formula	space group	system	theory	remark	V/N [Å^3/atom]	measured
copper gallium oxide	I-42d, no. 122	-	r2SCAN	-	11.7	CuGaO2 (R-3m): volume 11.32 Å³/atom (diffraction)
ScRh2CuB	P4/mmm, no. 123	-	PBEsol	-	13.2	-
cotunnite (lead(II) chloride)	Pnma, no. 62	4 GPa	PBEsol	-	23.1	PbCl2 (Pnma) at ambient pressure: volume 25.91 Å³/atom (diffraction)
ordered Sc0.5In0.5N	Pmma, no. 51	-	LDA	-	13.7	-
PtAl6	C2/m, no. 12	-	HSE06	-	15.6	-
CaCu2AgZn2	P-3m1, no. 164	-	AM05	-	16.9	-
w-BN	P63mc	-	PET-OMat-S (machine-learned potential)	-	6.0	BN (F-43m): volume 5.91 Å³/atom (diffraction)
geversite (platinum diantimonide)	-	-	PBEsol	-	22.5	volume 22.28 Å³/atom (diffraction)
MoCo3	Pm-3m, no. 221	-	LAK	doubtful	13.3	MoCo3 (P63/mmc): volume 11.69 Å³/atom (diffraction)
LaYPt2B2N2	P4mm, no. 99	-	LDA	-	13.3	-
TiAg2Zn	I4/mmm, no. 139	-	r2SCAN	-	16.1	-
TaTiWSi6	Fmm2	-	r2SCAN	-	14.0	-
GaAl2As2Sb	Cm, no. 8	-	PET-OMat-S (machine-learned potential)	-	25.7	-
MnFe2In3	P4/mmm, no. 123	-	PBEsol	-	16.0	-
MgHfIrAl	F-43m, no. 216	-	PBEsol	-	16.2	-
β-sodium disulfide	-	-	LAK	-	21.6	NaS (R-3m): volume 26.23 Å³/atom (diffraction)
La2Se2S	R-3m, no. 166	-	PET-OMat-S+D3(BJ) (machine-learned potential)	-	30.6	-
lithium thiogallate	I-42d, no. 122	-	r2SCAN	-	20.0	LiGaS2 (Pna21): volume 20.01 Å³/atom (diffraction)
AgAu5Sn2	I4/mmm, no. 139	-	PBEsol	-	18.5	-
Nb5V	Cmmm, no. 65	-	MACE-MPA-0 (machine-learned potential)	-	17.5	-
ordered Mg0.5Cd0.5Mn2Te3	P3m1, no. 156	-	SevenNet-0 (machine-learned potential)	not the ground state	33.3	-
Ga2AlP2Sb	P3m1, no. 156	-	PBEsol	-	22.8	-
Sr2IrH5	I4mm, no. 107	-	SOGGA	-	13.4	-
scandium monogermanide	Cmcm, no. 63	-	BEEF-vdW	-	19.3	-
KRbLiVTe4	I-4, no. 82	-	LDA	-	33.9	-
ordered BeS0.2Te0.8	R3m, no. 160	biaxial ε∥ = +2%, (10-10) plane	PBEsol	-	21.0	-
HgZn2S3	Imm2, no. 44	-	LDA	-	20.3	-
aluminum arsenide	-	uniaxial [110] strain of +1.5%	optB88-vdW	-	23.6	unstrained AlAs (F-43m): volume 22.67 Å³/atom (diffraction)
Cu8Ga	I4/mmm, no. 139	-	r2SCAN+rVV10	-	11.6	-
Zn3Zr2TiN6	C2/m, no. 12	-	PBEsol	-	10.9	-
MnOsAl	P4/nmm, no. 129	uniaxial [100] strain of +2%	HSE06	-	12.5	-
YHfCu2	P4/mmm	-	LDA	-	17.5	-